We ran r²SCAN on Ra3ClF5 (R3m, no. 160) and found that its cell volume per atom is 22.9 Å³ per atom.
When CsCl-type ZrPd is calculated with r²SCAN, the cell volume per atom is 18.6 Å³ per atom.
We ran BEEF-vdW on DyHfGa6 (Fm-3m, no. 225) and found that its cell volume per atom is 18.6 Å³ per atom.
We ran r²SCAN on CaCeBi2O6 (Pm, no. 6) and found that its cell volume per atom is 16.9 Å³ per atom.
We ran r²SCAN on BaHgF4 (R-3m, no. 166) and found that its cell volume per atom is 16.9 Å³ per atom.
When Ca2PN3 (Cmce, no. 64) is calculated with r²SCAN, the cell volume per atom is 12.5 Å³ per atom.
We ran r2SCAN+rVV10 on YPI (C2/m, no. 12) and found that its cell volume per atom is 31.4 Å³ per atom.
When AlB2-type MgB2 (P6/mmm) is calculated with GGA-PBE, the cell volume per atom is 9.6 Å³ per atom. As measured, MgB2 (P6/mmm) has a volume of 9.68 Å³/atom (diffraction).
When LaPtSb (P63/mmc) is calculated with r²SCAN, the cell volume per atom is 25.6 Å³ per atom.
When rock-salt MgSe (Fm-3m) is calculated with r²SCAN, the cell volume per atom is 20.5 Å³ per atom.
When Sr3Cu2Au2 (Immm, no. 71) is calculated with GGA-PBE, the cell volume per atom is 27.1 Å³ per atom.
When Ra3ScPo2S3 (P63/mcm, no. 193) is calculated with r2SCAN+rVV10, the cell volume per atom is 33.6 Å³ per atom.
When K2NiP (Cmcm, no. 63) is calculated with r²SCAN, the cell volume per atom is 25.4 Å³ per atom.
We ran r²SCAN on AcOSe (Cmce) and found that its cell volume per atom is 23.1 Å³ per atom.
We ran r²SCAN on Ba2YVO6 (Fm-3m) and found that its cell volume per atom is 14.1 Å³ per atom.
When Sr2HfSiO6 (Fm-3m, no. 225) is calculated with r2SCAN+rVV10, the cell volume per atom is 11.5 Å³ per atom.
When defect chalcopyrite ZnGa2S4 is calculated with r²SCAN, the cell volume per atom is 20.9 Å³ per atom.
We ran r²SCAN on CaYGe3 (Immm, no. 71) and found that its cell volume per atom is 22.6 Å³ per atom.
We ran r²SCAN on Na2Hg3S4 (Pbca, no. 61) and found that its cell volume per atom is 24.0 Å³ per atom.
When IrPS (P213, no. 198) is calculated with r²SCAN, the cell volume per atom is 15.2 Å³ per atom.
When CaPd6Cd (Pmma) is calculated with r²SCAN, the cell volume per atom is 16.5 Å³ per atom.
We ran DFT-LDA on Cs2CdCl4 (I4/mmm, no. 139) and found that its cell volume per atom is 30.8 Å³ per atom. In experiments on it, the volume is 33.36 Å³/atom (diffraction).
When Li2SnF6 (P-31m, no. 162) is calculated with r2SCAN+rVV10, the cell volume per atom is 10.5 Å³ per atom.
We ran r²SCAN on Ca6AlSbO2 (P4/mmm, no. 123) and found that its cell volume per atom is 22.2 Å³ per atom.